Computed values

Zn₂HgCdS₄ in P3m1, trigonal
functional: r2SCAN
calculated smallest direct gap: 0.940 eV

VCl₃ in R3̄, rhombohedral, external pressure of 6 GPa
functional: PBE+D3(BJ)
change in volume: -15.32 %

Ta₅VC₆ in P3̄m1, trigonal
functional: PET-OMAD-S (machine-learned potential)
lowest optical phonon at the zone centre (negative if imaginary): 71.55 cm⁻¹

RuTiSr₂O₆ in P4/mmm, tetragonal, +3% biaxial (001) strain at constant perpendicular cell length
functional: PET-OMat-S (machine-learned potential)
energy relative to the unstrained cell: 25.16 meV/atom
mean in-plane stress, positive in tension: 10.06 GPa

Al₂Se₂ClBr in Pmm2, orthorhombic, (001) biaxial strain, ε = +2.4%
functional: PBE0
calculated smallest direct gap: 3.054 eV

In₂SeS, 2D form
functional: PBEsol
lattice constant a: 3.919 Å
mean distance to the nearest neighbour: 2.580 Å
height between the outermost atoms: 5.248 Å
shortest distance from In to its first shell of neighbours: 2.536 Å
longest distance from In to its first shell of neighbours: 2.775 Å

AlIn₂P₂As in P3m1, trigonal
functional: r2SCAN
calculated band gap: 1.15 eV

NiAs₂O₆ in P3̄1m, trigonal
functional: PBE
density: 5.536 g/cm³
mean distance to the nearest neighbour: 1.893 Å
lattice constant a: 4.851 Å
lattice constant c: 4.482 Å
mean distance from the Ni site to its 6 nearest neighbours: 2.130 Å
observed: a = 4.758, c = 4.435 Å (neutron powder diffraction)